- Pd2NaTe3 (space group P-3m1): r²SCAN volume 27 Å³ per atom
- RhGe (rhodium germanide) (space group Pnma): r²SCAN volume 15 Å³ per atom [measured: volume = 15.01 Å³/atom (diffraction)]
- VNb2TaTe8 (space group R3m): r²SCAN volume 29 Å³ per atom
- Zn17Y2 (space group R-3m): r²SCAN volume 15 Å³ per atom [measured: volume = 16.07 Å³/atom (diffraction)]
- Ga3Sc2 (space group Fdd2): r²SCAN volume 18 Å³ per atom
- CdLaAsO (space group P4/nmm): r²SCAN volume 21 Å³ per atom
- MgCaBaSb2 (space group Cmc21): r²SCAN+rVV10 volume 33 Å³ per atom
- Al2MoO6 (space group P42/mnm): r²SCAN volume 10 Å³ per atom